We ran LDA on KSnAs (P6_3mc, #186) and found that its volume is 29.4 Å³/atom. Experimentally, KSnAs (P63mc) has a volume of 31.21 Å³/atom (diffraction). When AuCuSn2 (P-3m1, #164) is calculated with SevenNet-0 (machine-learned potential) (remark: without LO-TO splitting), the highest zone-center phonon frequency is 168 cm-1. We ran SevenNet-0 (machine-learned potential) on K4ZnAs2 (R-3m, #166) (0.5 GPa) and found that its volume is 36.0 Å³/atom. Measurements on K4ZnAs2 (R-3m) at ambient pressure find a volume of 36.67 Å³/atom (293 K, diffraction). We ran AM05 on indium metal (I4/mmm, #139) (+3% [100] uniaxial strain, lateral dimensions fixed) and found that its density of states within about 0.2 eV of the Fermi level is 0.450 states/eV per atom, its mean Fermi velocity is 14.91 10⁵ m/s, its Drude plasma energy (mean over directions) is 10.53 eV, its resistivity times mean free path, ρλ (mean over directions) is 7.116 10⁻¹⁶ Ω m² and its uniaxial stress, positive in tension is 1.085 GPa. When unstrained In (I4/mmm) is measured, the plasma energy is 10.9 eV (unrestricted Drude plus two-Lorentz fit).